First-principles data

Sr2InTaO6 (C2/m) (+1% biaxial strain in the (100) plane) was studied in DFT-PBEsol, where its energy relative to the unstrained cell equals 2.400 meV/atom and its mean in-plane stress, positive in tension equals 3.040 GPa. Within PBE+D3(BJ), W4S7Te (Cm) (+1.6% uniaxial strain along [100]) is found to have a mean electron mass of 0.62 m_e. Within DFT-PBE, Fe7Co4Pt3 (P4/mmm) is found to have a volume of 13 Å³/atom. high quartz (SiO2) (-1% biaxial strain in the (0001) plane) was studied in HSE06@PBE, where its calculated band gap equals 7.5 eV. In experiments on unstrained SiO2 (amorphous, fused silica), the band gap is 8.9 eV. Within DFT-PBE, GaAlSb2 (Cm) is found to have a shortest distance from Al to its first shell of neighbours of 2.690 Å and a longest distance from Al to its first shell of neighbours of 2.693 Å. ordered NiGe0.125Si0.875 (Pm) (-1.5% biaxial strain in the (100) plane) was studied in SevenNet-0 (machine-learned potential), where its energy relative to the unstrained cell equals 1.945 meV/atom and its mean in-plane stress, positive in tension equals -1.657 GPa. HfCrN2 (P-3m1) was studied in PET-OMat-S (machine-learned potential), where its elastic constant C44 equals 116.7 GPa, its Poisson's ratio (Hill average) equals 0.267, its longitudinal speed of sound in a polycrystal equals 6.205 km/s, its transverse speed of sound in a polycrystal equals 3.497 km/s and its elastic Debye temperature equals 525.9 K. A sheet of MgSnBr6 was studied in LDA+U (remark: doubtful), where its mean electron mass equals 0.82 m_e. ordered Si0.5Ge0.5C (P-6m2) (-1.5% biaxial strain in the (10-10) plane) was studied in rev-vdW-DF2, where its lowest optical phonon at the zone centre (negative if imaginary) equals 44.20 cm⁻¹. CuAgCl2 (P-4m2) (at 1 GPa) was studied in DFT-PBE, where its calculated band gap equals 0.4 eV. Na6AsPSe8 (P-4) (-0.75% biaxial strain in the (001) plane) was studied in DFT-PBEsol, where its energy relative to the unstrained cell equals 0.489 meV/atom and its mean in-plane stress, positive in tension equals -0.320 GPa. Within rev-vdW-DF2, CrGeTe3 (R-3) is found to have a volume of 28 Å³/atom. Experimentally, it has a volume of 27.36 Å³/atom (270 K, diffraction). Within PBE+D3(BJ), Mo2Se3Te (P3m1) (+1.5% biaxial strain in the (0001) plane) is found to have a calculated band gap of 0.5 eV. When Mo2Se3Te (alloy, P63/mmc) is measured, the optical gap is 1.42 eV (1 layer, photoluminescence peak). Ag2CoP2O7 (C2/c) was studied in PBE+U, where its calculated gap between filled and empty bands at the mesh's k-points, which can be wider than the band gap (0 if under 0.1 eV) equals 1.84 eV. Within DFT-PBEsol, B2 CuZr is found to have a volume of 17 Å³/atom. Within DFT-PBE, Fe2RuNi (P4/mmm) (remark: not the ground state) is found to have a volume of 12 Å³/atom. Within DFT-PBEsol, A7 Sb (-0.5% biaxial strain in the (0001) plane) is found to have a strain normal to the (0001) plane of 0.523 %. Within DFT-PBE, TiSn3O8 (Immm) is found to have a volume of 12 Å³/atom. Pb3ZrHf2O9 (P4/mmm) (at 10 GPa) was studied in HSE06@PBE, where its calculated smallest direct gap equals 3.479 eV. Within MACE-MPA-0 (machine-learned potential), LiMg2Ga (Fm-3m) is found to have a longitudinal speed of sound in a polycrystal of 4.433 km/s, a transverse speed of sound in a polycrystal of 2.469 km/s and an elastic Debye temperature of 309.5 K. Within RPBE, Au2Se3 (Fdd2) is found to have a volume of 26 Å³/atom. Within DFT (LDA), ZnSiN2 (R3m) (+1.2% biaxial strain in the (0001) plane) (remark: without LO-TO splitting) is found to have a top optical phonon of 1004 cm-1. Within DFT (r2SCAN), ordered Si1.5Ge0.5C (I-4m2) (-1.5% biaxial strain in the (001) plane) is found to have a density of states within about 0.2 eV of the Fermi level of 0.186 states/eV per atom. Co3PdSi8 (Cmmm) was studied in BLYP, where its density of states within about 0.4 eV of the Fermi level equals 0.285 states/eV per atom. Within DFT-PBEsol, Pb2TeS (R-3m) is found to have a density of 8.128 g/cm³, a mean distance to the nearest neighbour of 3.033 Å, a lattice constant a of 4.363 Å, a lattice constant c of 21.34 Å and a mean distance from the Pb site to its 6 nearest neighbours of 3.087 Å. A sheet of HfSe2 (+0.8% uniaxial strain in its plane, at right angles to a shortest lattice vector) was studied in DFT (LDA), where its energy relative to the unstrained cell equals 0.514 meV/atom and its uniaxial stress, positive in tension equals 0.575 N/m. SiFe2Al (Fm-3m) was studied in PET-OMat-S (machine-learned potential), where its volume equals 11 Å³/atom. Within GW (G0W0 from PBE), anatase TiO2 (I41/amd) (at 3 GPa) is found to have a calculated smallest direct gap of 3.982 eV. Experiment gives TiO2 (anatase, I41/amd) at ambient pressure a smallest direct gap of 3.98 eV (experiment quoted from earlier work). Within r2SCAN+rVV10, a sheet of ordered MoS1.5Se0.5 is found to have an electron affinity of 4.3 eV. Within DFT-PBE, ordered Mg0.5Zn0.5Se (Cm) is found to have a volume of 26 Å³/atom. Within DFT (r2SCAN), PrOCl (P4/nmm) (+3% biaxial strain in the (001) plane) is found to have a net moment of 0.7 μB/atom. cubic perovskite LaCoO3 (at 10 GPa) was studied in WC (remark: doubtful), where its net moment equals 0.2 μB/atom. When LaCoO3 (perovskite, pseudocubic) is measured, the saturation moment per atom is 0.7 μB (10 K, per Co, at 25 kOe in plane; epitaxial film, tensile-strained on SrTiO3/Si(100), SQUID magnetometry).